[PBE] LuAlO3 (space group I4/mcm), on the lattice of ScAlO3: average distance from each atom to its closest neighbor = 1.921 Å, mean bond length between the Lu site and its 4 nearest neighbours = 2.237 Å
[revPBE] TiMoN2 (titanium molybdenum nitride) (space group P-3m1, trigonal): volume per atom = 10.0 Å^3/atom
[PBE] Cu2In (space group P63/mmc), on the lattice of Ag2In: calculated bandgap energy = 0.00 eV
[r2SCAN] Al2GaInAs2Sb2 (space group Pm, monoclinic), under biaxial strain of +1.2% in the (001) plane: volume per atom = 27.9 Å^3/atom
[PBE] GeSi3C4 (space group Cm): electronic density of states near the Fermi level (within about 0.2 eV) = 0.161 states/eV per atom
[HSE06] orthorhombic lanthanum scandate, uniaxial [001] strain of -1.5%: calculated lowest direct bandgap = 5.963 eV; vs experiment: unstrained LaScO3 (Pnma): band gap 6.0 eV (onset of optical conductivity)
[PBEsol] intermetallic MnFe6Pt (space group P4/mmm, tetragonal), uniaxial [110] strain of -0.5%: mean strain normal to the load axis = 0.172 %
[LDA] ZrTiSn2Se8 (zirconium titanium tin selenide) (space group P2/m, monoclinic), in the unit cell of ZrTiSn2S8: electronic density of states near the Fermi level (within about 0.4 eV) = 0.297 states/eV per atom
[PBEsol+D3(BJ)] LiInO2 (space group I41/amd): effective mass of electrons = 0.29 m0
[revPBE] TaRuC2 (tantalum ruthenium carbide) (space group P-6, hexagonal): volume per atom = 11.5 Å^3/atom
[r2SCAN+rVV10] TiS2 (space group P-3m1), +1% biaxial strain in the (0001) plane: ΔE vs. the undeformed cell = 1.840 meV atom⁻¹, average in-plane stress (tensile positive) = 1.775 GPa
[PBEsol] TaScSbP (space group P-6m2, hexagonal), uniaxial [0001] strain of +1.2%: volume per atom = 19.6 Å^3/atom
[PBE] Sr2ZrTiO6 (strontium zirconium titanium oxide) (space group P4/mmm, tetragonal) (remark: doubtful): effective mass of electrons = 0.70 m0
[PBE] LuMn6GaGe5 (space group P6mm): volume per atom = 14.4 Å^3/atom
[PBEsol] intermetallic Ni2InBi (space group P4mm, tetragonal): electronic density of states near the Fermi level (within about 0.2 eV) = 0.435 states/eV per atom, Fermi velocity averaged over the Fermi surface = 5.147 10⁵ m/s
[PET-OMat-S (machine-learned potential)] NiCoC2O6 (space group R-3, rhombohedral), under biaxial strain of +1.6% in the (10-10) plane: ΔE vs. the undeformed cell = 3.329 meV atom⁻¹, average in-plane stress (tensile positive) = 3.370 GPa
[SevenNet-l3i5 (machine-learned potential)] SiGeP2O (space group P21): K_0 = 24 GPa
[PBEsol] NbNi9Al2 (space group P4/mmm): unit cell dimension a = 3.569 Å, lattice constant c = 10.55 Å, theoretical density = 8.336 g/cm^3, average distance from each atom to its closest neighbor = 2.487 Å, d_min(Nb–first shell) = 2.524 Å, largest Nb–ligand distance in the first coordination shell = 2.539 Å
[PBEsol] ZrWTe8 (space group P422), on the lattice of TiWTe8: lowest zone-center optical phonon frequency (negative if imaginary) = 64.77 cm^-1
[PET-OMat-S (machine-learned potential)] CuPt-ordered Ga2PAs (space group R3m, rhombohedral), under biaxial strain of +0.75% in the (11-20) plane: lowest zone-center optical phonon frequency (negative if imaginary) = 66.74 cm^-1
[PBEsol] HfPt3Te8 (space group C2/m) (remark: doubtful: it includes the strain energy of another functional's geometry): formation energy from the elements = -0.33 eV per atom
[revPBE] 4H-SiC (space group P63mc), +1.5% biaxial strain in the (0001) plane: volume per atom = 11.0 Å^3/atom; vs experiment: unstrained SiC (R3m): volume 10.36 Å³/atom (diffraction)
[RPBE] Ga5P4Sb (space group I-4) (remark: doubtful): effective mass of electrons = 0.30 m0
[BLYP] TeSe (space group P4/mmm, tetragonal): electronic density of states near the Fermi level (within about 0.4 eV) = 0.616 states/eV per atom
[PBE] AlTi2N MAX phase, -2.4% biaxial (0001) strain at constant perpendicular cell length: average distance from each atom to its closest neighbor = 2.243 Å, d_min(N–first shell) = 2.057 Å, largest N–ligand distance in the first coordination shell = 2.057 Å
[PET-MAD-S 1.6 (machine-learned potential)] BSi2N (space group Pmm2, orthorhombic): volume per atom = 10.9 Å^3/atom
[PBEsol] BaCa2F6 (barium calcium fluoride) (space group P-3m1, trigonal), under biaxial strain of -0.8% in the (0001) plane: volume per atom = 15.3 Å^3/atom
[PBE+D3(BJ)] MgCdZn2O4 (space group P1) (remark: doubtful: it includes the strain energy of another functional's geometry): energy per atom referenced to the Amm2 atomic arrangement = -5.320 meV atom⁻¹
[MACE-MPA-0 (machine-learned potential)] PbSi2Ge3 (space group I-4m2, tetragonal): lowest zone-center optical phonon frequency (negative if imaginary) = 54.07 cm^-1
[rev-vdW-DF2] WNbSTe3 (space group P3m1, trigonal): electronic density of states near the Fermi level (within about 0.2 eV) = 0.749 states/eV per atom
[PET-OMat-S (machine-learned potential)] CdCaO2 (cadmium calcium oxide) (space group P-4m2, tetragonal): volume per atom = 17.5 Å^3/atom
[CHGNet 0.3.0 (machine-learned potential)] WV3O8 (tungsten vanadium oxide) (space group Cmmm, orthorhombic) (remark: without LO-TO splitting): maximum zone-center phonon frequency (no LO-TO splitting) = 694 cm^-1